Calculated properties

ZrTiMoN3 (P312) by PBEsol => average DOS within approximately ±0.4 eV of the Fermi level 0.420 states/eV per atom, VRH shear modulus G 186.9 GPa, isotropic Young's modulus in the Voigt–Reuss–Hill (VRH) scheme 463.6 GPa, c11 482.4 GPa, c12 170.4 GPa, c13 177.0 GPa
ordered Cd0.5Zn0.5S0.75Te0.25 (R3m) by Stillinger-Weber (force field) => bulk modulus B 84 GPa
MnP-type VS, +2.25% [001]/[100] shear strain by r2SCAN => average DOS within approximately ±0.2 eV of the Fermi level 0.871 states/eV per atom, energy relative to the unstrained structure 2.627 meV atom⁻¹, τ_shear 2.732 GPa
In5Ga2As7 (I-4m2) by PBEsol => formation energy from the elements -0.21 eV per atom
Ti3Mo2WGe2Si (Amm2) by HSE06 => average DOS within approximately ±0.4 eV of the Fermi level 0.506 states/eV per atom, VRH shear modulus G 87.51 GPa, isotropic Young's modulus in the Voigt–Reuss–Hill (VRH) scheme 228.6 GPa, largest normal-mode wavenumber at the simulation cell's Brillouin-zone center 460.1 cm-1, Ti3Mo3Ge2Si–Ti3W3Ge2Si mixing energy (P-62m endmembers as reference) -1.429 meV atom⁻¹, Poisson's ratio (Voigt–Reuss–Hill average) 0.306
Sc4YN5 (Immm) by r2SCAN => formation energy from the elements -2.14 eV per atom
BiSbGeO5 (Cm), +0.8% [001] uniaxial strain by r2SCAN => energy relative to the unstrained structure 0.361 meV atom⁻¹, uniaxial stress (tension positive) 0.931 GPa
La3Te2O (C2/m) by HSE06 => computed band gap 0.00 eV
HfAuMg2 (F-43m) by RPA@r2SCAN => formation energy from the elements -0.16 eV per atom
In2GaN2As (P3m1) by SCAN (remark: doubtful: it includes the strain energy of another functional's geometry) => formation energy from the elements -0.12 eV per atom
Hf3Co4Zn (R-3m) by rev-vdW-DF2 => net magnetization 0.25 μB/atom
NaPt2S3 (R-3m) by LDA => formation energy from the elements -0.71 eV per atom
TaVSi2P2 (P4mm) by WC => average DOS within approximately ±0.4 eV of the Fermi level 0.255 states/eV per atom
Mg2ZnSeTe2 (I-4m2) by PBEsol => computed band gap 1.49 eV
Cr6O (P-31m) by r2SCAN+rVV10 => volume 10.7 A^3/atom
Ba4SrAu2S4O4 (Immm) by Hartree-Fock (remark: doubtful: it includes the strain energy of another functional's geometry) => Ba4SrAu2O8–Ba4SrAu2S8 mixing energy (I4/mmm endmembers as reference) 127.1 meV atom⁻¹
LiTiRhGe (F-43m), with the lattice vectors of LiHfRhGe by revPBE0 => computed E_g^dir 2.829 eV
AlB3N4 (P-43m), -1.5% [110] uniaxial strain by PET-OMAD-S+D3(BJ) (machine-learned potential) => volume 6.8 A^3/atom
BaAu2Ga2 (I4/mmm), +0.75% uniaxial strain along [001] by HSE06 => computed band gap 0.00 eV
VPt (P4/mmm), +4.5% biaxial strain in the (100) plane by LDA => volume 14.5 A^3/atom; vs experimental value: unstrained VPt (P4/mmm): volume = 14.08 Å³/atom (diffraction)
CoPSe (P213) by LDA+U (remark: doubtful) => average ε_∞ 20.36, orientationally averaged refractive index in the long-wavelength limit 4.512
Sr2Nb2O7 (Cmc21) by BLYP (remark: doubtful: it includes the strain energy of another functional's geometry) => formation energy from the elements -3.13 eV per atom
LuScGe2 (Amm2) by r2SCAN => computed band gap 0.00 eV
ordered AlP0.4As0.4Sb0.2 (I-4m2) by GFN1-xTB (tight binding) => c44 6.48 GPa, Poisson's ratio (Voigt–Reuss–Hill average) 0.399, theoretical Vickers hardness (H_v, empirical model) 2.271 GPa, polycrystalline longitudinal elastic wave velocity v_l 5.041 km s⁻¹, transverse elastic wave velocity in the polycrystal 2.066 km s⁻¹, Debye characteristic temperature from elastic data 248.2 K
ZrW2Si6 (C222) by r2SCAN => calculated density 8.097 g/cm^3, avg. NN distance r_NN 2.551 angstrom, lattice parameter a 4.823 angstrom, lattice parameter b 8.167 angstrom, cell parameter along the c axis 6.532 angstrom, average of the 10 shortest interatomic distances from the W site 2.682 angstrom
Ca2BiI (R-3m) by HSE06 => volume 36.2 A^3/atom
AlBP2 (P-4m2), under 4 GPa pressure by TPSSh => volume 15.4 A^3/atom
Hf5Ga2C3 (R-3m), under 8 GPa pressure by PET-OMAD-S (machine-learned potential) (remark: without LO-TO splitting) => top zone-centre optical mode 658 cm-1
CoNi2Fe3 (C2/m) by SevenNet-0 (machine-learned potential) => formation energy from the elements -0.05 eV per atom
GaAl2N3 (I4/mmm), -2.4% biaxial strain in the (001) plane, other dimensions held by PBEsol => energy relative to the unstrained structure 20.43 meV atom⁻¹, avg. in-plane stress (+ = tension) -16.56 GPa
Sr2MnO2Cl2 (I4/mmm) by r2SCAN+rVV10 => frequency of the lowest Γ-point optical mode (negative values denote imaginary frequencies) 91.27 cm-1
BaLaZn4 (P6/mmm) by r2SCAN+SOC => average DOS within approximately ±0.4 eV of the Fermi level 0.728 states/eV per atom